Simulation summary

| Crystal | Space group | Functional | Remark | Calculated band gap [eV] | experiment |
|---|---|---|---|---|---|
| K3Ag3Bi2 | R-3m | hybrid DFT (HSE06) | - | 1.5 | - |
| RbNdZnO3 | C2/m | DFT (r2SCAN) | 4f levels left out | 3.1 | - |
| Ba2SbI | Fm-3m | hybrid DFT (HSE06) | - | 1.4 | - |
| Ca2Y2Te5 | R-3m | DD-RSH-CAM with spin-orbit coupling | - | 1.8 | - |
| ordered Mg0.25Zn0.75Se | P-43m | an optimally tuned hybrid with spin-orbit coupling | - | 3.2 | - |
| tetragonal LaVO4 | - | hybrid DFT (HSE06) | - | 4.6 | LaVO4 (P21/c): optical gap 3.4 eV (roughly, from a Tauc plot that assumes an indirect gap, at room temperature, by diffuse reflectance, on a polycrystal) |
| CeZn6Al3 | P6/mmm | DFT (r2SCAN) | - | 0.0 | - |
| ThOF2 | P6_3/mmc | DD-r2SCANH with spin-orbit coupling | - | 8.3 | - |